- ordered In₀.₈Ga₀.₂P₀.₂Sb₀.₈ [No. 8], (010)-plane biaxial strain: +1%: DFT-PBE lattice parameter a 15.19 Å, lattice parameter b 4.512 Å, lattice constant c 11.21 Å, density 5.216 g/cc, average distance from each atom to its closest neighbor 2.701 Å, distance from antimony to the closest atom in its first coordination shell 2.702 Å
- Ni₂PdPt [No. 12], -2% uniaxial strain parallel to [100]: EAM (force field) cell volume per atom 12.8 Å³/atom
- ZrHfO₃Te, two-dimensional structure, uniaxial strain of +2% parallel to the shortest primitive vector: DFT-PBEsol (remark: doubtful) electron affinity χ 4.23 eV
- alpha-LiAlO2 [R-3m]: DFT-PBEsol second-order elastic constant C33 246.3 GPa, second-order elastic constant C44 69.37 GPa, Poisson's ratio from the Hill-averaged bulk and shear moduli 0.192, longitudinal wave speed cL in a polycrystal 9.277 km s⁻¹, S-wave velocity of the polycrystalline material 5.731 km s⁻¹, Debye temperature (elastic) 934.6 K [lab value: LiAlO2 (phase not stated): Debye temperature = 676 K (calorimetric, low-temperature heat capacity)]
- wurtzite InP [No. 186]: DFT-r2SCAN cell volume per atom 25.7 Å³/atom [lab value: InP (F-43m): volume = 25.27 Å³/atom (diffraction)]
- Al₃Cu₂Co [No. 42], at a pressure of 2.5 GPa: PW91 near-Fermi-level density of states (DOS, window half-width ≈ 0.2 eV) 0.479 states/eV per atom
- Hg3S2Te [C2], P1 order with 13% unlike pairs: DFT (LDA) E_rel (reference: C2 ordering, 27% unlike pairs) -4.718 meV per atom
- Mo₇Ta [No. 12]: DFT (LDA) mean bond length between the Ta site and its 8 nearest neighbours 2.721 Å
- ordered Sn₀.₅Si₀.₅O₂ [No. 31], (001)-plane biaxial strain: +1%: DFT-PBE maximum first-shell O–neighbour separation r_max 2.124 Å, ε⊥ (normal to the (001) plane) -1.058 %
- SnMgO₃ [No. 12]: MACE-MPA-0 (machine-learned potential) cell volume per atom 13.0 Å³/atom
- Cr₂Ti₄Sr₃O₁₅ [No. 5]: PBE+U lattice parameter a 16.61 Å, lattice parameter b 3.845 Å, lattice constant c 9.641 Å, cell angle beta (conventional cell) 102.7 degrees
- HfGeO₄ [No. 119], at a pressure of 6 GPa: PBE0 computed lowest direct bandgap 6.147 eV
- rhombohedral Sb [R-3m]: CHGNet 0.3.0 (machine-learned potential) (remark: doubtful: it relaxed to a cell whose proportions differ from the given one's by over 8%) largest normal-mode wavenumber at the simulation cell's Brillouin-zone center 65.40 cm-1
- H₂Cd₂SiO₅ [No. 44]: DFT-r2SCAN hole effective mass mh* harmonically averaged over directions 2.403 m_0
- NiCoGe₂ [No. 31]: DFT-PBEsol density 8.466 g/cc, average distance from each atom to its closest neighbor 2.312 Å, lattice parameter a 3.336 Å, lattice parameter b 5.275 Å, lattice constant c 5.861 Å, mean bond length between the Ge site and its 8 nearest neighbours 2.487 Å
- Li2CdSn [Fm-3m]: DFT-PBE (remark: without LO-TO splitting) highest-frequency Γ mode without LO–TO splitting 339 cm-1